* Ge11Si3 (Cm), P-on-Si substitution (P_Si) (site 2 of 3), 1 out of 9: PBE lattice constant a 6.998 Å, lattice parameter b 4.050 Å, unit cell dimension c 23.09 Å, doped-site bond distance d_avg, averaged over the 4 nearest neighbours 2.469 Å, atomic volume change ΔΩ/Ω_0 0.794 %
* ordered In0.5Ga0.5N (R3m): LDA theoretical HOMO-LUMO gap 0.188 eV
* LaO4Ta (P2/c): LDA (remark: doubtful: it includes the strain energy of another functional's geometry) formation energy -3.62 eV per atom
* CsF6RbZr (P-3m1): vdW-DF formation energy -3.73 eV per atom
* FeSe (P4/nmm): revPBE (remark: doubtful) D(E) averaged from about 0.2 eV below to about 0.2 eV above E_F 0.744 states/eV per atom, ⟨v_F⟩ 2.440 10⁵ m/s
* As3Ga2In2N (Fmm2): SevenNet-0 (machine-learned potential) formation energy -0.10 eV per atom
* AuCrS2 (R-3m): HSE06 theoretical band gap E_g 1.70 eV
* cubic SnTe, (001) surface, film thickness 12.6 Å: r2SCAN surface energy γ 0.18 J/m²
* orthorhombic SrSnO3 (Pnma), (001) surface, 8.7 Å film: PBE conduction band minimum below the vacuum level 4.70 eV
* Al3As5Ga2InP (Cm): r2SCAN hole effective mass (harmonic mean over directions) 0.206 m₀
* Ge2N4OSSi2 (Cm): WC (remark: doubtful: it includes the strain energy of another functional's geometry) formation energy -0.88 eV per atom
* WMoSTe3 (P3m1), neutral S vacancy, 24-atom cell, from the pure elements: PBE (remark: doubtful: it includes the strain energy of another functional's geometry) energy of formation 3.15 eV
* C2HfSi (R3m), (11-20) surface, film thickness 6.6 Å: r2SCAN mean nearest-neighbour distance 1.913 Å, z_max − z_min of the slab's atomic positions 5.252 Å, shortest interatomic distance 1.811 Å
* C16 FeZr2, neutral antisite Fe on the Zr sublattice (Fe_Zr), supercell size: 24 atoms: PBEsol average outward breathing displacement of the defect's nearest neighbours -0.076 Å, largest displacement of a host atom 0.227 Å
* 4H-CSi, (10-10) surface, H-capped slab of thickness 5.4 Å: PBEsol theoretical band gap E_g 3.04 eV [experiment: bulk CSi (4H, P63mc): band gap 3.2 eV (300 K)]
* GeS (R3m), (11-20) surface, film thickness 11.3 Å: HSEsol valence band maximum below the vacuum level 5.12 eV [experiment: GeS (orthorhombic (GeS-type, Pnma)): ionisation energy 5.7 eV (photoemission)]
* NaCl-type AgCl, (001) surface, film thickness 10.9 Å: rSCAN conduction band minimum below the vacuum level 4.09 eV [experiment: AgCl (Fm-3m): electron affinity 3 eV]
* Fe6Sn3SiGe2 (P3m1): PET-OMat-S (machine-learned potential) isotropic shear modulus μ (Hill approximation) 58.81 GPa, isotropic Young's modulus in the Voigt–Reuss–Hill (VRH) scheme 149.0 GPa, ω_max(Γ) of the simulation cell 324.1 cm⁻¹, energy of mixing ΔE_mix (reference states: Fe2SnGe and Fe2SnSi, both in space group P-6m2) -5.153 meV atom⁻¹
* ordered Ge0.5Si0.5O2 (P-42_1m), (100) surface, film thickness 8.7 Å: PBE mean nearest-neighbour distance 1.777 Å, z_max − z_min of the slab's atomic positions 8.446 Å, shortest interatomic distance 1.712 Å
* ITl, (110) surface slab, around 15 angstroms thick, outermost thallium swapped out for potassium: HSE06@PBE theoretical minimum direct band gap 2.792 eV
* chalcopyrite CuInSe2, neutral In vacancy (V_In), supercell size: 32 atoms: AM05 theoretical HOMO-LUMO gap 0.000 eV
* HfSe6TiZr (Cm), atomically thin sheet, 1L: LDA (remark: doubtful) D(E) averaged from about 0.2 eV below to about 0.2 eV above E_F 0.143 states/eV per atom
* RuNi2Si6 (Immm): RPBE (remark: doubtful: it includes the strain energy of another functional's geometry) formation energy -0.30 eV per atom
* Si3AsP2, sheet: LDA conduction band minimum below the vacuum level 4.29 eV